Simulation summary

compound & symmetry & theory & volume per atom [Å³/atom] & experiment \\
\hline
HfZr3S8 & R-3m & HSE06+D3 & 23.6 & - \\
Ga2BN2As & Imm2 & SevenNet-0 (machine-learned potential) & 12.7 & - \\
TiRh3In2 & P4/mmm & GGA-PBEsol & 15.7 & - \\
Ti4NbRu5 & P4/mmm & GGA-PBEsol & 14.4 & - \\
wurtzite InAs & P63mc & GGA-PBEsol & 28.3 & InAs (F-43m): volume 27.79 Å³/atom (diffraction) \\
BaYPd2Ga2 & P-3m1 & GGA-PBEsol & 22.6 & - \\
Cd2Si2PAs3 & C2 & r2SCAN0 & 22.9 & - \\
Y2CdZnAs2O2 & P-4m2 & HSE & 18.2 & - \\
Ag3Sn4 & C2/m & r²SCAN & 23.4 & - \\
Ir5RhAl6 & Cmmm & GGA-PBEsol & 13.3 & - \\
Cs2MgBrCl3 & Immm & HSE & 33.7 & - \\
Mg3ZnS3Te & Pm & GGA-PBEsol & 23.9 & - \\
Sc6AlN7 & C2/m & HSE & 10.9 & - \\
YAgS2 & C2 & PET-OMAD-S+D3(BJ) (machine-learned potential) & 20.4 & - \\
MgAgCu2 & I-4m2 & r2SCAN+D4 & 14.3 & - \\
In5P2As3 & I-4m2 & r²SCAN & 27.4 & - \\